Calculated properties

Calculations on the AlCuTe$_{2}$(101) surface (space group I$\bar{4}$2d, #122) with r2SCAN+rVV10 yield a γ$_{surf}$ of 0.56 J/m^2.
Calculations on AlBiCa (space group I4/mmm, #139) with r2SCAN+rVV10 yield a ρ of 5.76 g/cm³, a ΔE vs. competing phases of 234 meV/atom, an atomization energy per atom of 3.25 eV per atom and a DOS at E$_{F}$ of 0.46 per eV per atom.
Calculations on substitutional N on the S site in Ge$_{2}$SSe (space group Pmc2$_{1}$, #26) with r2SCAN+rVV10, against HSE06's band edges yield an acceptor ionisation energy (E$_{A}$ − E$_{V}$) of 0.25 eV and a depth ΔE of the deepest defect level from the closer of E$_{c}$ and E$_{v}$ of 0.25 eV.
Calculations on In on Sn's site in Be2SnGeAs4 (space group I-4) with a hydrogen-like model (on r2SCAN's band mass) (remark: a hydrogen-like estimate) yield an acceptor ionisation energy (E$_{A}$ − E$_{V}$) of 0.03 eV and a depth ΔE of the deepest defect level from the closer of E$_{c}$ and E$_{v}$ of 0.03 eV.
With r²SCAN, we obtain for RhTe$_{31}$Zr$_{32}$ (space group Cm, #8) a ρ of 7.34 g/cm³, a ΔE vs. competing phases of 57 meV/atom, an atomization energy per atom of 5.01 eV per atom and a DOS at E$_{F}$ of 0.33 per eV per atom.
With r²SCAN, we obtain for the Cu$_{4}$Ge$_{4}$Sc$_{3}$(011) surface (space group Immm, #71) a γ$_{surf}$ of 1.44 J/m^2.
With r²SCAN, we obtain for fcc Sr (non-spin-polarized) a mean atomic volume of 56.7 Å3/atom. In the lab, Sr (Fm-3m) shows a volume of 56.32 Å³/atom (diffraction).
With DD-r2SCANH with spin-orbit coupling, we obtain for O$_{4}$SnTi (space group P$\bar{4}$2$_{1}$m, #113) a theoretical band gap of 3.98 eV.
Calculations on MoV$_{2}$W (space group Fm$\bar{3}$m, #225) with r²SCAN yield a mean atomic volume of 14.3 Å3/atom.
Calculations on Ba$_{3}$S$_{8}$V$_{2}$ (space group R$\bar{3}$m, #166) with HSE06 yield a theoretical band gap of 2.12 eV.
Calculations on an interstitial H atom in Ag$_{2}$GeMgO$_{4}$ (space group I$\bar{4}$, #82) with the study of a defect (r2SCAN, against HSE06's band edges) yield a defect formation energy at mid-gap under the most favorable growth conditions of 0.76 eV.
Calculations on gamma-In$_{2}$Se$_{3}$ (space group P6$_{1}$, #169) with HSE06 yield a theoretical smallest direct band-gap energy E$_{g}$,dir of 1.96 eV. In experiments on it, the band gap is 1.81 eV (γ).
With r²SCAN, we obtain for ScHfN2 (space group P63/mmc) (remark: the magnetic order is undecided) a net spin moment of 0.05 μ_B/atom.
Calculations on an interstitial Fe atom in Ca$_{2}$O$_{4}$Sn (space group Pbam, #55) with r²SCAN (remark: with the framework broken) yield an E$_{bind}$ (single Fe interstitial) of -3.44 eV.
Calculations on BiGa$_{2}$Sb (space group I$\bar{4}$2d, #122) with r²SCAN yield a ρ of 6.42 g/cm³, a ΔE vs. competing phases of 4 meV/atom, an atomization energy per atom of 2.75 eV per atom and a DOS at E$_{F}$ of 0.00 per eV per atom.
Calculations on Al$_{3}$N$_{5}$Sr$_{3}$ (space group P$\bar{1}$, #2) with derived from HSE06, and from the study of self-trapping (r2SCAN, with the carrier's self-interaction removed), with any spin-orbit correction yield a theoretical bandgap with any SOC correction, minus the depth of the hole polaron level of 2.66 eV.
With r2SCAN+rVV10, we obtain for Ca$_{2}$CdSe$_{3}$ (space group Cc, #9) a mean atomic volume of 32.6 Å3/atom.
Calculations on CuC$_{6}$O$_{2}$NH$_{4}$ (space group P2$_{1}$/c, #14) with r2SCAN+rVV10 yield a modulus of rigidity (G) of 7 GPa and an elastic modulus of 19 GPa.
With PBEsol, we obtain for the Ge$_{2}$Ta$_{3}$(211) surface (space group P4/mbm, #127) an electron work function of 4.31 eV.
Calculations on RhScTe (space group F$\bar{4}$3m, #216) with r2SCAN+rVV10 yield an E$_{form}$ of -1.20 eV per atom.
With r²SCAN, we obtain for an interstitial H atom in N$_{5}$Sc$_{6}$ (space group C2/m, #12) an E$_{bind}$ (single H interstitial) of 1.00 eV, a relaxation volume Ω$_{rel}$ of an interstitial hydrogen atom of -0.4 Å3 and a difference in total cell magnetic moment (with minus without one interstitial H atom) of 0.00 μB.
With r²SCAN, we obtain for B$_{2}$MgO$_{6}$Pb$_{2}$ (space group C2/c, #15) a ρ of 7.03 g/cm³, a ΔE vs. competing phases of 30 meV/atom and an atomization energy per atom of 5.56 eV per atom.
Calculations on cubic Ag$_{2}$O with r2SCAN+rVV10 yield a theoretical smallest direct band-gap energy E$_{g}$,dir of 0.25 eV. In the lab, it shows a band gap of 1.2 eV (300 K).
With r2SCAN+rVV10, we obtain for AsSbSe$_{3}$ (space group P2$_{1}$/c, #14) a modulus of rigidity (G) of 13 GPa and an elastic modulus of 33 GPa.